| crystal | space group | method | remark | calculated bandgap [eV] | experimental value |
|---|---|---|---|---|---|
| LiZnF3 | R3c | hybrid DFT (HSE06) | - | 7.03 | - |
| Cs3 Ge4 Na1 | Cmcm, no. 63 | DFT (r2SCAN) | - | 1.25 | - |
| Al2 As2 Mg1 S4 | P-3m1, no. 164 | hybrid DFT (HSE06) | - | 2.14 | - |
| Ca2Nb2O7 | P21 | r2SCAN+rVV10 | - | 3.58 | Ca2Nb2O7 (phase not stated): band gap 4.3 eV (powder) |
| aluminium nitride | F-43m, no. 216 | r2SCAN+rVV10 | - | 3.90 | band gap 5.34 eV (zincblende) |
| forsterite (Mg2SiO4) | Pnma | hybrid DFT (HSE06) | - | 6.69 | band gap 8.7 eV (forsterite, 300 K, normal-incidence specular reflectance) |
| Ba1 Lu2 S4 | P2/m, no. 10 | hybrid DFT (HSE06) | - | 2.33 | - |
| titanite-type NaTiO(PO<sub>4</sub>) | - | hybrid DFT (HSE06) | - | 4.89 | - |
| cubic sodium tetrathiophosphate | - | hybrid DFT (HSE06) | - | 3.24 | Na3PS4 (P-421c): band gap 4.05 eV (powder, UV-vis diffuse reflectance) |
| Na3 S3 Se1 V1 | Cmc2<sub>1</sub>, no. 36 | hybrid DFT (HSE06) | - | 1.69 | - |
| N21 Si17 | C2/m, no. 12 | DD-r2SCANH | - | 3.91 | - |
| Ca2ZnN2 | I4/mmm | G0W0 with spin-orbit coupling | - | 1.88 | band gap 1.6 eV (crystalline Ca2ZnN2, powder) |
| BaIF | Pnma | DFT (r2SCAN) | - | 5.16 | - |
| lithium cadmium vanadate | Cmcm, no. 63 | hybrid DFT (HSE06) | - | 4.46 | - |
| Pr4O5Se | Pm | hybrid DFT (HSE06) | 4f levels left out | 3.98 | - |
| Ge1 H1 K1 Sn1 | P3m1, no. 156 | hybrid DFT (HSE06) | - | 0.98 | - |